Ca6GaN5 (P63/mcm): calculated and measured properties

### Lattice constant c
| source | value | notes |
|---|---|---|
| PBE | 12.21 Å | calculated |
| lab | 12.198 Å | - |
| lab | 12.2 Å | - |

### Lattice constant a
| source | value | notes |
|---|---|---|
| PBE | 6.328 Å | calculated |
| lab | 6.277 Å | - |